Computed values

Measurements on LiH2N (I-4) find a volume of 8.15 Å³/atom (diffraction). Calculations on LiH2N (space group Pccn) with MACE-MPA-0+D3(BJ) (machine-learned potential) yield a volume of 7.4 Å^3/atom.